[GGA-PBEsol] Al2PtTa [Pmc21], under uniaxial strain of -1% in the [001] direction: lattice constant a = 4.533 Å, lattice constant b = 5.704 Å, lattice constant c = 4.813 Å, density = 11.48 g/cm³, mean distance to the nearest neighbour = 2.704 Å, shortest distance from Ta to its first shell of neighbours = 2.732 Å
[GGA-PBE] monoclinic hafnium oxide, under uniaxial strain of -3% in the [010] direction: lattice constant a = 5.196 Å, lattice constant b = 5.034 Å, lattice constant c = 5.393 Å, density = 10.07 g/cm³, mean distance to the nearest neighbour = 2.063 Å, shortest distance from O to its first shell of neighbours = 2.029 Å [measured: HfO2 (P21/c): a = 5.116, b = 5.172, c = 5.295 Å (on the paper's own axes); unstrained HfO2 (monoclinic, P21/c): density = 10.3 g/cm³ (powder)]
[rVV10] Al2NCl [P3m1], at a pressure of 8 GPa: lattice constant a = 3.103 Å, lattice constant c = 29.97 Å, density = 2.749 g/cm³, mean distance to the nearest neighbour = 2.149 Å, shortest distance from Cl to its first shell of neighbours = 2.489 Å, longest distance from Cl to its first shell of neighbours = 2.528 Å
[GGA-PBE] ferroelectric lithium niobate, under uniaxial strain of +1.6% in the [11-20] direction: lattice constant a = 5.195 Å, lattice constant c = 13.97 Å, density = 4.466 g/cm³, mean distance to the nearest neighbour = 1.924 Å, shortest distance from Nb to its first shell of neighbours = 1.876 Å, longest distance from Nb to its first shell of neighbours = 1.902 Å [measured: unstrained LiNbO3 (R3c): a = 5.147, c = 13.856 Å (hexagonal axes), density = 4.64 g/cm³ (298 K)]
[GGA-PBEsol] anatase (titanium dioxide), (001) in-plane biaxial strain of -1%: lattice constant a = 3.741 Å, lattice constant c = 9.716 Å, density = 3.901 g/cm³, mean distance to the nearest neighbour = 1.920 Å, shortest distance from Ti to its first shell of neighbours = 1.920 Å, longest distance from Ti to its first shell of neighbours = 1.998 Å [measured: unstrained TiO2 (anatase, I41/amd): a = 3.785, c = 9.514 Å, density = 3.9 g/cm³]
[GGA-PBE] Sn3Cr2Lu12 [I4/mmm]: lattice constant a = 9.558 Å, lattice constant c = 9.649 Å
[GGA-PBEsol] SnPb7S4Se4 [Cmmm], (100) in-plane biaxial strain of -0.5%: lattice constant a = 8.487 Å, lattice constant b = 16.81 Å, lattice constant c = 5.980 Å, density = 7.838 g/cm³, mean distance to the nearest neighbour = 2.967 Å, shortest distance from Pb to its first shell of neighbours = 2.977 Å
[GGA-PBE] orthorhombic lanthanum tantalate: lattice constant a = 3.972 Å, lattice constant b = 14.99 Å, lattice constant c = 5.665 Å, density = 7.557 g/cm³, mean distance to the nearest neighbour = 2.040 Å, shortest distance from Ta to its first shell of neighbours = 1.926 Å [measured: a = 3.946, b = 14.706, c = 5.664 Å (diffraction, on the paper's own axes)]
[GGA-PBE] Co2OS [R3m]: lattice constant a = 3.014 Å, lattice constant c = 17.05 Å, density = 6.164 g/cm³, mean distance to the nearest neighbour = 2.205 Å
[GGA-PBEsol] Ru7W3Ti3 [R3m], (0001) in-plane biaxial strain of +2.4%: lattice constant a = 5.135 Å, lattice constant c = 25.88 Å, density = 11.82 g/cm³, mean distance to the nearest neighbour = 2.577 Å, shortest distance from W to its first shell of neighbours = 2.596 Å, longest distance from W to its first shell of neighbours = 3.243 Å
[GGA-PBE] MoZrHf2C4 [C2/m]: lattice constant a = 10.76 Å, lattice constant b = 3.238 Å, lattice constant c = 5.603 Å, density = 10.23 g/cm³, mean distance to the nearest neighbour = 2.263 Å, β of the conventional cell = 100.0 °
[GGA-PBE] HfTi3O8 [Cm], at 5 GPa: lattice constant a = 12.51 Å, lattice constant b = 3.838 Å, lattice constant c = 8.733 Å, density = 4.983 g/cm³, mean distance to the nearest neighbour = 1.857 Å, shortest distance from Hf to its first shell of neighbours = 1.942 Å